When GdZn (Pm-3m) is measured, the volume is 23.68 Å³/atom (diffraction). r2SCAN predicts that cubic GdZn (Pm3̄m, cubic) has a volume per atom of 23.0 A^3/atom. In experiments on Mg2SiO4 (Imma), the volume is 9.63 Å³/atom (diffraction). r2SCAN predicts that wadsleyite (Mg2SiO4) (Imma) has a volume per atom of 9.6 A^3/atom. r2SCANh predicts that monoclinic Hf₃SnO₈ (P2, monoclinic) has a volume per atom of 12.1 A^3/atom. r2SCANh predicts that monoclinic AcSiS₃ (P2₁/c, monoclinic) has a volume per atom of 24.9 A^3/atom. r2SCAN+U gives monoclinic CaLaCrTiO₆ (P2₁, monoclinic) a volume per atom of 11.5 A^3/atom. r2SCAN+rVV10 predicts that cubic InAl₃P₄ (P4̄3m, cubic) has a volume per atom of 21.6 A^3/atom. r2SCAN+rVV10 gives rhombohedral Na₁₂LiTl₆ (R3̄, rhombohedral) a volume per atom of 28.1 A^3/atom. HSEsol predicts that tetragonal Ag₃SbO₄ (P4₁22, tetragonal) has a volume per atom of 13.6 A^3/atom. In the lab, CsErZnSe3 (Cmcm) shows a volume of 29.45 Å³/atom (153 K, diffraction). HSEsol predicts that CsErZnSe3 (Cmcm) has a volume per atom of 29.0 A^3/atom. r2SCAN gives tetragonal HfMoN (P4/nmm, tetragonal) a volume per atom of 13.1 A^3/atom. r2SCAN predicts that orthorhombic ZnAlON (Pmc2₁, orthorhombic) has a volume per atom of 11.0 A^3/atom. Experiment gives LiBr (Fm-3m) a volume of 20.81 Å³/atom (diffraction). r2SCAN+rVV10 gives rock salt LiBr (Fm3̄m, cubic) a volume per atom of 20.1 A^3/atom. r2SCAN gives orthorhombic Zr₂Al₃ (Fdd2, orthorhombic) a volume per atom of 18.6 A^3/atom. r2SCAN+rVV10 predicts that tetragonal Zr₃SiO₈ (I4̄2m, tetragonal) has a volume per atom of 10.7 A^3/atom. r2SCAN+rVV10 predicts that tetragonal HgZnSn₂As₄ (I4̄, tetragonal) has a volume per atom of 26.5 A^3/atom. In experiments on Y2Ge2O7 (P43212), the volume is 13.01 Å³/atom (295 K, diffraction). HSE06 predicts that pyrochlore Y₂Ge₂O₇ has a volume per atom of 11.0 A^3/atom. r2SCAN predicts that NiTa8C4S8 (R-3m) has a volume per atom of 15.3 A^3/atom. r2SCAN+rVV10 predicts that trigonal ZrSeS (P3m1, trigonal) has a volume per atom of 24.2 A^3/atom. When Li2GeF6 (P321) is measured, the volume is 10.48 Å³/atom (diffraction). r2SCAN0 gives trirutile Li₂GeF₆ a volume per atom of 9.9 A^3/atom. r2SCAN predicts that orthorhombic CsHg₂ (Imma, orthorhombic) (nonmagnetic calculation) has a volume per atom of 38.3 A^3/atom. r2SCAN+U gives Ga4Cr2O9 (P-3c1) a volume per atom of 9.7 A^3/atom. r2SCAN predicts that Li3BaSn2 (C2/m) has a volume per atom of 25.0 A^3/atom. r2SCAN predicts that orthorhombic Sc₅Ir₂Ga₅ (Immm, orthorhombic) has a volume per atom of 18.0 A^3/atom. As measured, CuInSe2 (I-42d) has a volume of 24.29 Å³/atom (diffraction). r2SCAN+rVV10 gives chalcopyrite CuInSe2 (I-42d) a volume per atom of 24.2 A^3/atom. HSE06+D3 gives Al2SnTe (I-42d) a volume per atom of 29.0 A^3/atom. r2SCAN+rVV10 predicts that monoclinic Na₇Cd₅ (C2/m, monoclinic) has a volume per atom of 26.8 A^3/atom. r2SCAN gives monoclinic ZnTi₅N₆ (C2/m, monoclinic) a volume per atom of 9.5 A^3/atom. Measurements on Cu3Mo2O8(OH)2 (P-1) find a volume of 12.19 Å³/atom (296 K, diffraction). r2SCAN+U gives triclinic Cu₃Mo₂O₈(OH)₂ (P1̄, triclinic) a volume per atom of 12.2 A^3/atom. r2SCAN+rVV10 predicts that rhombohedral DyAlCO (R3̄m, rhombohedral) has a volume per atom of 13.0 A^3/atom. r2SCAN predicts that monoclinic KSH (P2₁/m, monoclinic) has a volume per atom of 23.1 A^3/atom. In the lab, AgSbTe2 (P4/mmm) shows a volume of 27.91 Å³/atom (293 K, diffraction). r2SCAN gives AgSbTe2 (R-3m) a volume per atom of 28.4 A^3/atom. r2SCAN+rVV10 predicts that orthorhombic CrSeBr (Pmmn, orthorhombic) has a volume per atom of 23.6 A^3/atom.